DFT results

When orthorhombic NiAsS (No. 29) is calculated with r2SCAN, the average volume per atom is 15.2 Å3/atom. As measured, NiAsS (P213) has a volume of 15.34 Å³/atom (diffraction).
We ran r2SCAN on the monoclinic Sc2CuGe2(010) surface (No. 12) (4.0 Å thick film) and found that its mean nearest-neighbor separation is 2.563 Å, its z_max − z_min of the slab's atomic positions is 2.726 Å and its minimum distance between any two atoms is 2.426 Å.
When the hexagonal WMo3Ru4(11-20) surface (No. 187) (5.5 Å thick film) is calculated with r2SCAN, the average DOS within approximately ±0.2 eV of the Fermi level is 1.018 states/eV per atom.
When the (100) surface of ZrAg5 (C2/m) (13.1 Å film) is calculated with optB88-vdW (remark: doubtful: it includes the strain energy of another functional's geometry), the γ_surf is 1.33 J/m2.
When Ta substituting for Nb in Nb4NiAs (P4/mcc) (1 in 16) is calculated with PBEsol, the substitutional energy is 0.01 eV.
When tetragonal VPdAu (No. 107) is calculated with r²SCAN+D3(BJ), the average DOS within approximately ±0.2 eV of the Fermi level is 0.988 states/eV per atom and the avg. Fermi velocity v_F is 3.329 10⁵ m/s.
When S-site Se (site 2 of 3) in monoclinic Rb2Ag4S3 (No. 12) (site fraction 1/12) is calculated with PET-OMat-S (machine-learned potential), the substitutional energy is -0.06 eV.
When the cubic TiCrIrZn(110) surface (No. 216) (4.3 Å thick film) is calculated with r2SCAN (remark: doubtful), the work function is 4.21 eV.
We ran r2SCAN on Sn substituting for Ta (16-fold site) in Ta3Nb3Co7 (R3m) (1 in 12) and found that its average DOS within approximately ±0.4 eV of the Fermi level is 1.091 states/eV per atom.
We ran HSE06 on a (110)-oriented film of Y2RuCo (thickness ~7 Å, Pt replacing the outermost Co atoms) (remark: doubtful) and found that its spin polarization ratio near the Fermi energy is 3.26 %.
When Se-site I (site 2 of 4) in monoclinic Ta3RuSe8 (No. 8) (site fraction 1/16) is calculated with r²SCAN+rVV10 (remark: doubtful: a reported test of magnetic order or of stability may not show what is said of it), the average DOS within approximately ±0.4 eV of the Fermi level is 0.291 states/eV per atom.
We ran v2-sregTM on a neutral C-on-N antisite in Ta2CN (P-6m2) (32-atom cell) and found that its average DOS within approximately ±0.4 eV of the Fermi level is 0.546 states/eV per atom.